DFT results

1. CsTa3O6(SeO3)2 [P-3m1]: DFT (PBEsol) lattice parameter a 5.544 angstrom, unit cell dimension c 10.671 angstrom; vs experiment: a = 5.515, c = 10.571 Å (293 K, diffraction)
2. cubic perovskite TlMnCl3 [Pm-3m]: optB88-vdW cell volume per atom 25 Å³ per atom
3. zero-dimensional perovskite Cs4PbBr6: hybrid DFT (HSE06) (remark: without LO-TO splitting) highest phonon wavenumber at q = 0 (without LO–TO splitting) 120 cm⁻¹; vs experiment: Cs4PbBr6 (R-3c): highest zone-centre phonon = 126 cm⁻¹ (film, Raman spectroscopy)
4. Na2CdGe2S6 [Cc]: vdW-DF3-opt2 enthalpy of formation -0.7 eV/atom